- CrH2 (chromium hydride) (space group I4/mmm, tetragonal): r²SCAN (remark: doubtful: it relaxed to a cell whose proportions differ from the given one's by over 8%) total magnetic moment per atom 0.0 μB/atom
- ordered Sn0.5Si0.5C (space group R3m, rhombohedral): PBEsol (remark: without LO-TO splitting) top zone-centre optical mode 806 1/cm
- YScO3 (yttrium scandium oxide) (space group P2/m, monoclinic), biaxially strained by +1% in the (001) plane: LDA calculated energy gap 3.3 eV [lab value: YScO3 (phase not stated): band gap 5.8 eV (film, co-sputtered on Ge)]
- Ti-Nb-W-Co compound TiNbW2Co8 (space group P3m1, trigonal), biaxially strained by +0.75% in the (11-20) plane: PET-OMat-S (machine-learned potential) strain-induced change in total energy 1.644 meV per atom, mean in-plane stress (negative in compression) 2.802 GPa
- ordered In0.5Ga0.5S (space group P63mc, hexagonal): PBE+D3 volume 24 Å³/atom
- ordered Ge0.5Si2.5N4 (space group Pm, monoclinic), +1.5% axial strain in the [010] direction: PBE unit-cell parameter a 7.696 Å, lattice constant b 2.999 Å, c 7.719 Å, crystallographic density D_x 3.490 g/cm3, mean distance to the closest neighbouring atom 1.751 Å, shortest N–X distance (X in the first shell) 1.726 Å
- MgGeZn2O4 (space group Pm, monoclinic): MACE-MPA-0 (machine-learned potential) formation energy -1.7 eV atom⁻¹
- SnTiSi2O8 (space group Immm, orthorhombic): revTPSS (remark: doubtful: it includes the strain energy of another functional's geometry) formation energy -2.5 eV atom⁻¹
- Fe-Ni-Zn compound Fe3Ni5Zn2 (space group P4/mmm, tetragonal), biaxially strained by +0.75% in the (001) plane: PBE N(E) within ~0.2 eV of E_F 0.612 states/eV per atom, spin polarisation in the vicinity of the Fermi level -40.55 %, maximum spin magnetic moment on a single atom 2.697 μ_B, strain-induced change in total energy 0.664 meV per atom, mean in-plane stress (negative in compression) 1.395 GPa
- BaInAs (barium indium arsenide) (space group P63/mmc, hexagonal): PBEsol N(E) within ~0.2 eV of E_F 0.524 states/eV per atom
- W2MoReS8 (tungsten molybdenum rhenium sulfide) (space group P3m1, trigonal), biaxially strained by -0.8% in the (11-20) plane: GFN1-xTB (tight binding) (remark: doubtful: it relaxed to a cell whose proportions differ from the given one's by over 8%) volume 17 Å³/atom
- SnPb3O4 (tin lead oxide) (space group I4mm, tetragonal), biaxially strained by +1.2% in the (001) plane: rev-vdW-DF2 strain along the (001) plane normal -1.699 %
- VS (vanadium sulfide) (space group Cmcm, orthorhombic), at the lattice parameters of VSe: PBE calculated energy gap 0.7 eV
- ordered Hf0.4Zr0.4Ti0.2N (space group R-3m, rhombohedral), biaxially strained by +1% in the (0001) plane: r²SCAN N(E) within ~0.2 eV of E_F 0.363 states/eV per atom
- SbGaSe2Te (space group Cm, monoclinic), biaxially strained by +2% in the (100) plane: PBE+D3(BJ) volume 26 Å³/atom
- Zn2As2O7 (space group C2/m): HSE06@PBE calculated energy gap 4.1 eV
- ordered Cd0.5Hg0.5S0.5Se0.5 (space group P3m1, trigonal), -1.5% axial strain in the [11-20] direction: LDA strain-induced change in total energy 0.647 meV per atom, tension-positive uniaxial stress -0.532 GPa
- 2H-WSSe (space group P63mc): LDA volume 18 Å³/atom
- CaIrO3 (space group Cmcm), +1.6% biaxial strain in the (001) plane: PW91 total magnetic moment per atom 0.1 μB/atom [lab value: unstrained CaIrO3 (Cmcm): saturation moment per atom 0.008 μB (polycrystal, 5 K, SQUID magnetometry)]
- ZnTe (space group F-43m), +1% biaxial strain in the (001) plane: PBEsol (remark: doubtful) ε_∞ (isotropic average) 9.163 [lab value: unstrained ZnTe (F-43m): electronic permittivity 7.28 (300 K)]
- InGaPAs (space group P1), P1 order with 58% unlike pairs: PBE volume 25 Å³/atom
- MoSeTe (space group P-6m2, hexagonal), ε_biax = +3.6% in the (0001) plane, all other strains zero: rev-vdW-DF2 (remark: without LO-TO splitting) top zone-centre optical mode 314 1/cm
- ordered Ga0.5Al0.5P (space group Pmn21, orthorhombic), ε_biax = +3% in the (001) plane, all other strains zero: PBEsol frequency of the lowest Γ-point optical mode (negative values denote imaginary frequencies) 100.8 1/cm, ε_∞ (isotropic average) 9.722, orientationally averaged refractive index in the long-wavelength limit 3.118
- MoGeSi (space group I4mm, tetragonal), biaxially strained by +3% in the (001) plane: LDA strain-induced change in total energy 33.36 meV per atom, mean in-plane stress (negative in compression) 12.27 GPa
- Hf2ZrO6 (hafnium zirconium oxide) (space group Immm, orthorhombic): PBEsol calculated direct band gap 3.505 eV
- SnSi11 (tin silicide) (space group Cm, monoclinic), biaxially strained by +1.5% in the (001) plane: SevenNet-l3i5 (machine-learned potential) volume 22 Å³/atom
- CsBa2AsCl2 (space group P-6m2), +1.5% uniaxial strain along [11-20]: GW (G0W0@PBE) calculated direct band gap 1.744 eV
- SnGeSiTe6 (space group Cc, monoclinic): RPBE (remark: doubtful: it includes the strain energy of another functional's geometry) formation energy 0.0 eV atom⁻¹
- Zr6NiTe2 (zirconium nickel telluride) (space group P-62m, hexagonal): LDA N(E) within ~0.2 eV of E_F 0.608 states/eV per atom
- ordered W0.5Mo0.5Se0.5TeS0.5 (space group P3m1, trigonal), biaxially strained by +0.5% in the (0001) plane: rev-vdW-DF2 volume 22 Å³/atom
- Cu2CN2 (space group I4/mmm, tetragonal), biaxially strained by -1.5% in the (100) plane: vdW-DF-cx (remark: without LO-TO splitting) top zone-centre optical mode 1954 1/cm
- CdSnO3 (cadmium tin oxide) (space group R32, rhombohedral), biaxially strained by -1.5% in the (11-20) plane: MACE-MPA-0+D3(BJ) (machine-learned potential) strain-induced change in total energy 3.626 meV per atom, mean in-plane stress (negative in compression) -3.027 GPa